At the MN15-L level, Ru8Si (I4/mmm) shows a density of states within about 0.2 eV of the Fermi level of 0.882 states/eV per atom.
According to r2SCAN meta-GGA, YIn3Sc2N6 (P3m1) has an elastic constant C33 of 363.4 GPa, an elastic constant C44 of 93.65 GPa, a Poisson's ratio (Hill average) of 0.254, a longitudinal speed of sound in a polycrystal of 7.125 km/s, a transverse speed of sound in a polycrystal of 4.090 km/s and an elastic Debye temperature of 581.4 K.
According to r2SCAN+rVV10, tungsten trisulphide (P-421m) has a calculated band gap of 0.00 eV.
At the r2SCAN meta-GGA level, Y3PtAg2 (P4/mmm) shows a density of 8.182 g/cm³, a mean distance to the nearest neighbour of 3.064 Å, a lattice constant a of 3.556 Å, a lattice constant c of 10.88 Å and a mean distance from the Pt site to its 8 nearest neighbours of 3.016 Å.
At the PBE0-1/3 level, enargite-type copper selenophosphate shows a calculated smallest direct gap of 2.418 eV. Experiment gives it a band gap of 1.4 eV (powder, 295 K, diffuse reflectance).
According to r2SCAN meta-GGA, Sc2Ba2O5 (P4/mmm) has an electron effective mass of 0.73 electron masses.
At the r2SCAN meta-GGA level, ScGaBr6 (Fm-3m) shows a formation energy of -1.28 eV per atom.
At the RPA@PBEsol level, Zr2Mn2CSi2 (I4/mmm) (remark: doubtful: it includes the strain energy of another functional's geometry) shows a formation energy of -0.63 eV per atom.
At the r2SCAN meta-GGA level, TaS (I41md) shows an elastic Debye temperature of 397.0 K.
At the r2SCAN meta-GGA level, NiPtCo5Fe7 (P4mm) (at 5 GPa) shows a change in volume of -2.389 %.
At the PET-MAD-S 1.6+D3(BJ) (machine-learned potential) level, aluminum orthovanadate (I41/amd) shows a shear modulus (Hill average) of 65.18 GPa, a Young's modulus (Hill average) of 176.5 GPa, an elastic constant C11 of 326.2 GPa, an elastic constant C12 of 95.41 GPa, an elastic constant C13 of 183.4 GPa and an elastic constant C33 of 236.0 GPa.
According to PET-OMat-S (machine-learned potential), sodium trichloride (R-3m) (+1% uniaxial strain along [1-100], other dimensions held) has an energy relative to the unstrained cell of 0.114 meV/atom and a uniaxial stress, positive in tension of 0.132 GPa.
According to TASK, CO2 (Pbcn) (at 3 GPa) (remark: doubtful) has a hole mass (harmonic mean over directions) of 2.749 m_e.
According to DFT-LDA, wurtzite mercuric sulfide has a formation energy of -0.46 eV per atom. In experiments on HgS (P3121), the formation enthalpy is -58.2 kJ/mol (298 K, red form).
According to SOGGA, Al7N3P3As (Imm2) (on the lattice of Ga7N3P3As) has a density of states within about 0.4 eV of the Fermi level of 0.051 states/eV per atom.
According to SG4, Fe2Nb2Sc2SiGe3 (Cm) (+1.5% biaxial strain in the (100) plane) has a density of states within about 0.2 eV of the Fermi level of 0.723 states/eV per atom.
According to PET-MAD-S 1.6 (machine-learned potential), CdInTlGeTe4 (I222) has a formation energy of -0.31 eV per atom.
According to HSE03, Ga3Pt5 (Pbam) has a density of states within about 0.4 eV of the Fermi level of 0.246 states/eV per atom.
At the r2SCAN meta-GGA level, YCaB2S6 (R-3) (at 2 GPa) shows a lattice constant a of 6.133 Å, a lattice constant c of 20.21 Å, a density of 2.595 g/cm³, a mean distance to the nearest neighbour of 1.991 Å, a shortest distance from Ca to its first shell of neighbours of 2.789 Å and a longest distance from Ca to its first shell of neighbours of 2.789 Å.
According to HSE06 hybrid DFT, beta-aluminium titanate (Cmcm) (-2.4% biaxial strain in the (001) plane) has a calculated smallest direct gap of 5.091 eV.
According to r2SCAN meta-GGA, CaVCrB6 (Imm2) (+0.8% biaxial strain in the (001) plane) has a volume of 9.5 Å³ per atom.
According to r2SCAN meta-GGA, Al2CoRu2 (I4/mmm) has a magnetic moment of 0.63 μB per atom.
According to r2SCAN meta-GGA, AuIn (P21/m) has a volume of 21.3 Å³ per atom.
According to GGA-PBEsol, Ca2SF2 (P-3m1) has an elastic constant C33 of 131.6 GPa, an elastic constant C44 of 50.03 GPa, a Poisson's ratio (Hill average) of 0.261, a longitudinal speed of sound in a polycrystal of 6.583 km/s, a transverse speed of sound in a polycrystal of 3.742 km/s and an elastic Debye temperature of 482.2 K.
According to PET-OMAD-S (machine-learned potential), Rh3MnHf4 (P4/mmm) (+2.4% uniaxial strain along [110]) has an energy relative to the unstrained cell of 4.646 meV/atom and a uniaxial stress, positive in tension of 3.871 GPa.
At the GGA-PBEsol level, FeCr2 (Cmcm) shows a density of 8.046 g/cm³, a mean distance to the nearest neighbour of 2.392 Å, a lattice constant a of 3.965 Å, a lattice constant b of 11.67 Å, a lattice constant c of 2.851 Å and a shortest distance from Fe to another atom of 2.417 Å.
According to TM, Ag3Co3W2 (Amm2) has a density of states within about 0.2 eV of the Fermi level of 1.017 states/eV per atom.
According to r2SCAN+rVV10, carbon diselenide (Pbcn) (at 6 GPa) (remark: doubtful) has a hole mass (harmonic mean over directions) of 0.374 m_e.
At the GGA-PBEsol level, HfCs2O3 (Cmce) (remark: without LO-TO splitting) shows a highest zone-center phonon of 835 cm⁻¹.
At the MS2 level, antifluorite Mg2Sn (Fm-3m) shows a calculated band gap of 0.00 eV. In the lab, Mg2Sn (Fm-3m) shows a band gap of 0.33 eV (0 K, indirect).
According to GGA-PBEsol, In3Co4Mn (R-3m) (+1.5% biaxial strain in the (0001) plane) has a volume of 14.0 Å³ per atom.
At the HSE06 hybrid DFT level, SrCaSe4 (P4/mmm) shows a calculated band gap of 0.00 eV.